Calculated properties

Task: estimate the OFR2 result for CaMnSbH (P4/nmm) (remark: not the ground state).
Answer: magnetic moment 0.56 μB per atom

Task: estimate the r²SCAN result for Ti2Co4CuRh (P4/mmm, No. 123) (SL with (m, n) = (2, 2)) (remark: doubtful).
Answer: magnetic moment 0.47 μB per atom

Task: estimate the r²SCAN result for MoCo3Ni4 (I4/mmm, No. 139).
Answer: magnetic moment 0.86 μB per atom

Q: What does HSE give for U2AsPS2 (P4/nmm, No. 129) (SL with (m, n) = (1, 1))?
A: The magnetic moment is 0.80 μB per atom.

Task: estimate the OFR2 result for TaNbCo8Cu2 (P-4m2, No. 115) (SL with (m, n) = (1, 1)).
Answer: magnetic moment 0.63 μB per atom

Q: What does LDA+U give for a 2D sheet of neptunyl difluoride?
A: The magnetic moment is 0.20 μB per atom.

Task: estimate the GGA-PBEsol result for MnCdSe2 (P-6m2, No. 187) (SL with (m, n) = (2, 2)) (remark: not the ground state).
Answer: magnetic moment 1.17 μB per atom

Q: What does r²SCAN-L give for Ni2MnFe (P4/mmm, No. 123) (SL with (m, n) = (1, 1)) (remark: not the ground state)?
A: The magnetic moment is 1.48 μB per atom.

Task: estimate the optPBE-vdW result for DyCuOSe (P4/nmm).
Answer: magnetic moment 1.24 μB per atom

Task: estimate the r²SCAN+rVV10 result for Cs2MnCdBr6 (P-3m1, No. 164) (SL with (m, n) = (1, 1)).
Answer: magnetic moment 0.50 μB per atom

Q: What does r²SCAN give for LiSmTeSe (R3m) (1 + 1 superlattice) (remark: doubtful: the run may have ended in a false, metastable or unconverged electronic or spin state)?
A: The magnetic moment is 1.27 μB per atom.

Task: estimate the HSE result for UAuSn (P6_3/mmc, No. 194).
Answer: magnetic moment 0.99 μB per atom

Q: What does LDA (VWN) give for Eu2Li2Te2HF (P-4m2, No. 115) (SL with (m, n) = (1, 1))?
A: The magnetic moment is 1.75 μB per atom.

Q: What does HSE give for MnFeAl4 (P4/mmm)?
A: The magnetic moment is 0.17 μB per atom.

Q: What does GGA-PBEsol give for MoCo2Ga (I4/mmm)?
A: The magnetic moment is 0.11 μB per atom.

Q: What does PBEsol+SOC give for L21 Co2FeAl?
A: The magnetic moment is 1.23 μB per atom.
In the lab, Co2FeAl (Fm-3m) shows a saturation moment per atom of 1.35 μB (polycrystal, 4.2 K, SQUID magnetometry).

Task: estimate the SOGGA result for TaNbRu2Co2Al2 (P-4m2, No. 115) (SL with (m, n) = (1, 1)).
Answer: magnetic moment 0.24 μB per atom

Task: estimate the optPBE-vdW result for Zn2VSe4 (I-4, No. 82).
Answer: magnetic moment 0.14 μB per atom

Q: What does r²SCAN give for LuHfMnNi2 (Pmmn, No. 59) (SL with (m, n) = (2, 2))?
A: The magnetic moment is 0.72 μB per atom.

Task: estimate the r²SCAN result for Cr3Fe3N2 (P312, No. 149) (SL with (m, n) = (2, 2)).
Answer: magnetic moment 1.12 μB per atom

Task: estimate the LDA (VWN) result for CoNi (P4/mmm, No. 123) (SL with (m, n) = (3, 3)).
Answer: magnetic moment 1.08 μB per atom
As measured, Co0.5Ni0.5 (alloy, Fm-3m) has a saturation moment per atom of 1.14 μB.

Q: What does r²SCAN give for CuNi (P-6m2, No. 187) (SL with (m, n) = (3, 3))?
A: The magnetic moment is 0.30 μB per atom.

Q: What does r²SCAN give for MoWB2O8 (P-4, No. 81) (SL with (m, n) = (1, 1))?
A: The magnetic moment is 0.17 μB per atom.

Task: estimate the GGA-PBEsol result for Fe2B (I4/mcm).
Answer: magnetic moment 1.09 μB per atom
In the lab, Fe2B (I4/mcm) shows a saturation moment per atom of 1.27 μB (extrapolated to 0 K).

Q: What does HSE12 give for Co6NiPt (P4/mmm) (1 + 1 superlattice)?
A: The magnetic moment is 1.57 μB per atom.

Task: estimate the r²SCAN result for La2Co2NiPt (Pmna, No. 53) (SL with (m, n) = (2, 2)).
Answer: magnetic moment 0.37 μB per atom

Task: estimate the r²SCAN result for Fe4PtNi (P6/mmm, No. 191).
Answer: magnetic moment 2.03 μB per atom

Task: estimate the r²SCAN result for LaDyCo4B2C2 (Amm2, No. 38) (SL with (m, n) = (1, 1)) (remark: not the ground state).
Answer: magnetic moment 0.48 μB per atom

Q: What does rev-vdW-DF2 give for TiVMo2Se4Te4 (P3m1, No. 156) (SL with (m, n) = (1, 1))?
A: The magnetic moment is 0.06 μB per atom.

Task: estimate the LDA result for MoIrCo2 (Ama2, No. 40).
Answer: magnetic moment 0.12 μB per atom

Task: estimate the GGA-PBEsol result for Co8FeAg (P2/m, No. 10) (SL with (m, n) = (1, 1)).
Answer: magnetic moment 1.57 μB per atom

Task: estimate the r²SCAN result for Y2Co3Ru3Ni4 (P6/mmm, No. 191) (SL with (m, n) = (2, 2)).
Answer: magnetic moment 0.50 μB per atom